DFT results

Within MACE-MPA-0 (machine-learned potential), tetragonal SrZrO₃ in I4/mcm is found to have a volume of 14 Å³ per atom. As measured, SrZrO3 (Pnma) has a volume of 13.79 Å³/atom (diffraction).
GeSiO₃ in Amm2 was studied in HSE06@PBE, where its calculated smallest direct gap equals 3.950 eV.
Mn2SbCl in P4mm was studied in vdW-DF-cx, where its calculated band gap equals 0.0 eV.
Ba₂SrHf₃O₉ in P4/mmm was studied in DFT (PBE), where its density equals 7.894 g/cm³, its mean distance to the nearest neighbour equals 2.255 Å, its lattice constant a equals 4.180 Å, its lattice constant c equals 12.54 Å and its mean distance from the Hf site to its 5 nearest neighbours equals 2.086 Å.
Be₃ZnO₄ in Amm2 was studied in DFT (PBEsol), where its hole mass (harmonic mean over directions) equals 1.328 m_e.
L12 Pt3Zn in Pm-3m (+3% uniaxial strain along [001], other dimensions held) was studied in MACE-MPA-0 (machine-learned potential), where its energy relative to the unstrained cell equals 10.08 meV/atom and its uniaxial stress, positive in tension equals 6.883 GPa.
Within MACE-MPA-0 (machine-learned potential), Pb₂MgFeO₄ in Pmmm (remark: without LO-TO splitting) is found to have a highest zone-center phonon frequency of 494 cm⁻¹.
Pr₂V₂O₇ in Fd3̄m was studied in PET-OMat-S (machine-learned potential) (remark: without LO-TO splitting), where its highest zone-center phonon frequency equals 692 cm⁻¹.